Calculated properties

We ran PBE+D3(BJ) on Cu$_{2}$FCl in P4/mmm, tetragonal and found that its volume is 14.0 A^3/atom. When disilicon dinitride oxide (Si$_{2}$N$_{2}$O) in Cmc2$_{1}$, orthorhombic (+3% equibiaxial strain in (001), other strain components zero) is calculated with PBE+D3(BJ), the E$_{strain}$ is 17.70 meV per atom and the average in-plane stress (tensile positive) is 8.181 GPa. We ran LDA (VWN) on Ba2RuNbO6 in P4/mmm (+1.5% biaxial strain in the (110) plane) and found that its net magnetic moment μ is 0.03 μB/atom. When Ga$_{4}$AlAsPSb$_{3}$ in Cm, monoclinic (uniaxially strained by -3% along [001]) is calculated with PBE+D4, the theoretical minimum vertical band gap is 0.365 eV. We ran PBEsol on HfZrSi$_{2}$O$_{8}$ in I$\bar{4}$m2, tetragonal (+2.4% strain along [100], no Poisson relaxation) and found that its E$_{strain}$ is 7.815 meV per atom and its uniaxial stress (+ tensile, − compressive) is 9.278 GPa. We ran PW91 on Pd2CuSb in P-6m2 and found that its volume is 18.9 A^3/atom. When ZrPtS$_{2}$Se$_{2}$ in P2/m, monoclinic is calculated with LDA, the theoretical electronic band gap is 0.00 eV. When L12 AuCu$_{3}$ (+3% strain along [001], no Poisson relaxation) is calculated with CHGNet 0.3.0 (machine-learned potential), the wavenumber of the lowest-lying optical phonon at the Brillouin zone centre (negative if imaginary) is 74.26 1/cm. When wurtzite Si$_{0.5}$Ge$_{0.5}$ is calculated with PBEsol, the average electron effective mass is 0.27 mₑ. When hexagonal CdLa4OS6 in P63mc is calculated with PET-OMat-S (machine-learned potential), the volume is 22.8 A^3/atom. When a sheet of NbSe2 is calculated with LDA, the D(E) averaged from about 0.2 eV below to about 0.2 eV above E$_{F}$ is 0.867 states/eV per atom. When MnTe in P63/mmc (at 4 GPa) is calculated with PBEsol, the Fermi velocity averaged over the Fermi surface is 2.666 10⁵ m/s and the highest spin moment of any atom is 3.078 μ_B. In experiments on MnTe (P63/mmc), the ordered moment is 4.62 μB (for Mn, at 2 K, by neutron diffraction, on a single crystal). When wurtzite cadmium telluride is calculated with PET-MAD-S 1.6+D3(BJ) (machine-learned potential), the bulk elastic modulus is 40 GPa. As measured, CdTe (4-coordinated) has a bulk modulus of 42 GPa. When NbWIr$_{6}$ in P$\bar{6}$m2, hexagonal (uniaxially strained by +1% along [0001]) is calculated with PBEsol, the cell parameter a is 5.489 angstrom, the cell parameter along the c axis is 4.446 angstrom, the volumetric mass density is 20.47 g cm⁻³, the mean nearest-neighbor separation is 2.717 angstrom, the shortest Ir nearest-neighbour distance is 2.698 angstrom and the distance from Ir to its farthest first-shell neighbor is 2.791 angstrom. We ran PBE on CsTlBr$_{3}$ in Pm$\bar{3}$m, cubic (using the CsTlCl$_{3}$ cell parameters) and found that its D(E) averaged from about 0.2 eV below to about 0.2 eV above E$_{F}$ is 0.203 states/eV per atom. We ran PBE on a sheet of VSnS4 and found that its D(E) averaged from about 0.2 eV below to about 0.2 eV above E$_{F}$ is 0.425 states/eV per atom, its DOS spin polarization near E$_{F}$ is 70.37 % and its highest spin moment of any atom is 0.804 μ_B. When Ba$_{2}$ZrRuO$_{6}$ in Cmmm, orthorhombic (using the Ba$_{2}$TiRuO$_{6}$ cell parameters) is calculated with r²SCAN (remark: doubtful), the net magnetic moment μ is 0.20 μB/atom. We ran PBEsol on Co2SeS in P-6m2 (remark: without LO-TO splitting) and found that its highest-frequency Γ mode without LO–TO splitting is 265 1/cm. When body-centered tetragonal zinc oxide is calculated with PBE+D3(BJ), the wavenumber of the lowest-lying optical phonon at the Brillouin zone centre (negative if imaginary) is 42.14 1/cm. When ordered Ga$_{0.75}$Al$_{0.25}$As in Pmm2, orthorhombic is calculated with MS2, the theoretical minimum vertical band gap is 1.306 eV. When Ga0.75Al0.25As (alloy, F-43m) is measured, the band gap is 1.81 eV (film, 300 K, direct, reflectivity). When gamma-P3N5 in Imm2 (+2.4% biaxial strain in the (001) plane, other dimensions held) is calculated with PBEsol, the mean nearest-neighbor separation is 1.672 angstrom, the shortest N nearest-neighbour distance is 1.591 angstrom and the distance from N to its farthest first-shell neighbor is 1.775 angstrom. We ran SevenNet-0+D3(BJ) (machine-learned potential) on YLuO$_{3}$ in R$\bar{3}$c, rhombohedral and found that its volume is 13.8 A^3/atom. When ZrNb3Mo2C3 in P3m1 is calculated with PBEsol (remark: doubtful: it includes the strain energy of another functional's geometry), the formation enthalpy is -0.44 eV atom⁻¹. When Nb3Ga2 in P4/mbm is calculated with PET-OMat-S (machine-learned potential), the volume is 17.1 A^3/atom. As measured, Nb3Ga2 (P4/mbm) has a volume of 16.77 Å³/atom (diffraction). We ran PBE on SrLa2ZrO6 in P21/c (remark: doubtful) and found that its direction-averaged hole mass m$_{h}$ (harmonic mean) is 1.810 mₑ. When VMoO5 in I4mm (on the lattice of HfMoO5) is calculated with r²SCAN, the mean nearest-neighbor separation is 1.907 angstrom and the average of the 5 shortest interatomic distances from the V site is 1.921 angstrom. We ran SCAN on orthorhombic triiron boride in Pnma, orthorhombic and found that its D(E) averaged from about 0.4 eV below to about 0.4 eV above E$_{F}$ is 0.487 states/eV per atom, its DOS spin polarization near E$_{F}$ is -40.81 % and its highest spin moment of any atom is 2.651 μ_B. When NbAs in I41md (-1% biaxial strain in the (110) plane) is calculated with PBEsol, the cell parameter a is 3.430 angstrom, the cell parameter along the c axis is 11.48 angstrom, the volumetric mass density is 8.256 g cm⁻³, the mean nearest-neighbor separation is 2.581 angstrom, the shortest Nb nearest-neighbour distance is 2.581 angstrom and the distance from Nb to its farthest first-shell neighbor is 2.613 angstrom. Experiment gives unstrained NbAs (I41md) a = 3.449, c = 11.665 Å. Experiment gives unstrained NbAs (tetragonal, I41md) a density of 7.93 g/cm³. We ran PET-MAD-S 1.6 (machine-learned potential) on TiWO5 in Pmn21 and found that its bulk elastic modulus is 141 GPa. We ran TPSS on Rb2PtC2 in P-3m1 (remark: doubtful) and found that its direction-averaged hole mass m$_{h}$ (harmonic mean) is 0.476 mₑ. When PbSnAsBi in R3m, rhombohedral is calculated with LAK, the D(E) averaged from about 0.2 eV below to about 0.2 eV above E$_{F}$ is 0.404 states/eV per atom and the Fermi velocity averaged over the Fermi surface is 7.480 10⁵ m/s. When strontium selenide (SrSe) in Fm$\bar{3}$m, cubic (using the SrTe cell parameters) is calculated with GW (G0W0@PBE), the theoretical electronic band gap is 3.58 eV. As measured, unstrained SrSe (NaCl type, Fm-3m) has an optical gap of 3.73 eV (300 K, absorption edge).